Calculated properties

| crystal | symmetry | functional | volume [Å³/atom] | experiment |
|---|---|---|---|---|
| Th<sub>2</sub>AsON | P2/m | HSE06 | 19.7 | - |
| anti-Ruddlesden-Popper Ba<sub>4</sub>Sb<sub>2</sub>O | I4/mmm | r²SCAN | 36.5 | volume = 33.55 Å³/atom (diffraction) |
| Li3FeH7 | P1 | r²SCAN | 6.8 | - |
| Ti3Al | Fm-3m | LDA | 15.6 | Ti3Al (P63/mmc): volume = 16.72 Å³/atom (300 K, diffraction) |
| Ba<sub>5</sub>O(O<sub>2</sub>)<sub>4</sub> | I4mm | r²SCAN | 17.5 | - |
| SrHCl | P4/nmm | HSE06 | 19.7 | volume = 19.55 Å³/atom (diffraction) |
| LiAuF<sub>4</sub> | P2<sub>1</sub>/c | r²SCAN | 12.2 | LiAuF4 (C2/c): volume = 12.22 Å³/atom (diffraction) |
| NiMn<sub>2</sub>VO<sub>6</sub> | R3 | r2SCAN+rVV10 | 9.7 | - |
| KBF<sub>4</sub> | I-4 | PBE | 15.5 | KBF4 (Pnma): volume = 13.97 Å³/atom (diffraction) |
| TaOs<sub>3</sub> | Pm-3m | PBE | 15.2 | - |
| AuAlTe2 | I-42d | r2SCAN+rVV10 | 29.6 | - |
| RbKPdSb<sub>2</sub> | Cmcm | r2SCAN+rVV10 | 32.9 | - |
| Ni2Mn5O12 | R-3 | PBE | 9.3 | - |
| La<sub>7</sub>Pt<sub>8</sub>Bi<sub>3</sub> | P6/mmm | PBE | 25.4 | - |
| NeSi<sub>3</sub>O<sub>6</sub> | R-3m | r²SCAN | 15.2 | - |
| Be10Al2C5N2 | P-3m1 | r²SCAN | 7.5 | - |
| ordered NaIn<sub>0.5</sub>Ga<sub>0.5</sub> | F-43m | r²SCAN | 22.2 | - |
| Dy<sub>5</sub>Ir<sub>6</sub>Sb<sub>6</sub> | Im-3m | PBE | 21.1 | - |
| KTlO<sub>2</sub> | R-3m | PBE | 16.4 | - |
| Na<sub>2</sub>BeO<sub>2</sub> | Ibam | HSE06 | 10.2 | Na2BeO2 (P21): volume = 11.89 Å³/atom (diffraction) |
| AgInCr<sub>4</sub>Se<sub>8</sub> | F-43m | r²SCAN | 22.4 | - |
| Na<sub>2</sub>LiAs | P6<sub>3</sub>/mmc | r²SCAN | 21.5 | - |
| LaAu<sub>2</sub>Al | Cmcm | PBE | 21.8 | - |
| NaLaMgWO<sub>6</sub> | C2/m | HSE06 | 12.0 | volume = 12.05 Å³/atom (diffraction) |
| MnSn<sub>3</sub>S<sub>4</sub> | Pmn2<sub>1</sub> | r²SCAN | 25.2 | - |
| NaMo<sub>2</sub>O<sub>6</sub> | Cmcm | r²SCAN | 12.6 | - |
| CeNi<sub>2</sub>Ge<sub>2</sub> | I4/mmm | r²SCAN | 16.7 | - |
| KRuO<sub>3</sub> | R-3 | r2SCAN+rVV10 | 14.3 | - |
| Na2Mg3Pb2 | Ibam | r²SCAN | 26.2 | - |
| skutterudite RhAs<sub>3</sub> | - | r²SCAN | 19.2 | volume = 18.86 Å³/atom (diffraction) |
| EuRh<sub>3</sub>B<sub>2</sub>H<sub>2</sub> | Cmmm | r²SCAN | 10.9 | - |
| NaYMn<sub>2</sub>O<sub>6</sub> | Pmc2<sub>1</sub> | r²SCAN | 10.1 | - |